Simulation summary

| compound | symmetry | system | functional | result | expt. |
|---|---|---|---|---|---|
| tetragonal ordered Ga0.2Al0.8P | I-4 | - | HSE | calculated lowest direct bandgap 2.805 eV | - |
| trigonal lead monoselenide | P3m1 | - | r2SCANh | calculated lowest direct bandgap 1.865 eV | PbSe (rocksalt, Fm-3m): smallest direct gap 0.29 eV (300 K) |
| Cs4RbCuO2Te | P4/mmm | on the lattice of Cs4RbCuO2Se | r2SCAN+D4 | calculated lowest direct bandgap 1.026 eV | - |
| tetragonal ZnGa2GeN4 | I-42m | - | HSE | calculated lowest direct bandgap 2.990 eV | ZnGa2GeN4 (alloy, P63mc): band gap 3.02 eV |
| Al4CO4 | I-4 | - | GW (G0W0@HSE06) | calculated lowest direct bandgap 6.250 eV | - |
| InAl4Sb5 | Imm2 | +3% biaxial strain in the (001) plane, other dimensions held | mTASK | calculated lowest direct bandgap 1.994 eV | - |
| cubic Rb2LiYI6 | Fm-3m | fixed Cs2LiYI6 cell | r²SCAN | calculated lowest direct bandgap 3.448 eV | - |
| rhombohedral ordered Ga0.6Al0.4Sb | R3m | - | HSE | calculated lowest direct bandgap 0.955 eV | Ga0.6Al0.4Sb (alloy, F-43m): band gap 1.16 eV (300 K, cast ingot, p-type 8.6e17 to 2.8e18 cm-3, optical) |
| tetragonal AgCd2InS4 | I-42m | -4.5% (001) biaxial strain, out-of-plane dimension fixed | HSE | calculated lowest direct bandgap 1.954 eV; strain-induced change in total energy 43.33 meV atom⁻¹; mean in-plane stress σ∥ (positive = tensile) -6.783 GPa | - |
| 1T-hafnium(IV) sulfide | P-3m1 | at a pressure of 1.5 GPa | B3LYP | calculated lowest direct bandgap 3.102 eV | - |
| orthorhombic Sn2AlNbO6 | Pmm2 | fixed Pb2AlNbO6 cell | HSE12 | calculated lowest direct bandgap 2.636 eV | - |
| La3NOS2 | C2/m | +2.25% shear strain between [100] and [010] | HSE | calculated lowest direct bandgap 2.929 eV | - |